Compound	Space group	Case	Theory	Remark	Result	experimental value
rhombohedral MgTe₄Y₂	R-3m, No. 166	at the lattice parameters of MgBi₂Te₄	HSE06+D3(BJ)	-	calculated smallest direct gap 2.600 eV	-
trigonal C₆H₁₆ClN	P31c, No. 159	under 1 GPa	HSE06+D3(BJ)	-	calculated smallest direct gap 7.715 eV	-
orthorhombic AuBiCs₂	Cmcm, No. 63	(001) plane strained biaxially by +3%	HSE06 hybrid DFT	-	calculated smallest direct gap 1.258 eV; strain energy per atom 5.253 meV per atom; average of the two in-plane principal stresses (tension taken as positive) 0.586 GPa	-
trigonal Al₄As₃Ga₂Sb₃	P3m1, No. 156	-	HSE06 hybrid DFT	-	calculated smallest direct gap 0.579 eV; optical transition energy (median) 4.514 eV	-
trigonal F₆LiRbTi	P312, No. 149	-	r2SCANh	-	calculated smallest direct gap 6.753 eV	-
rhombohedral Cd₄SSe₂Te	R3m, No. 160	-	HSE06 hybrid DFT	-	calculated smallest direct gap 0.829 eV	-
scheelite-type calcium molybdate	-	under 4 GPa	HSE06 hybrid DFT	-	calculated smallest direct gap 5.019 eV	CaMoO4 (I41/a) at ambient pressure: band gap 4.76 eV (single crystal, optical absorption edge)
cubic BaHgSiSr	F-43m, No. 216	-	sX-LDA	doubtful: the gap is so narrow that the bands may be crossed or inverted	calculated smallest direct gap 0.508 eV	-
monoclinic C₄H₅ClN₂O₄	P2₁/c, No. 14	under 1.5 GPa	revPBE0	-	calculated smallest direct gap 5.598 eV	-
rhombohedral O₁₂Sc₆W	R-3, No. 148	-	AK13	-	calculated smallest direct gap 3.628 eV	-
monoclinic Cd₂HgTe₄Zn	Cm, No. 8	strained +4.5% in shear between [001] and [010]	HSE06 hybrid DFT	-	calculated smallest direct gap 1.037 eV; strain energy per atom 3.991 meV per atom; shear stress 0.842 GPa	-
C24Cl16N2	P21/c	-	DFT-LDA	-	calculated smallest direct gap 1.375 eV	-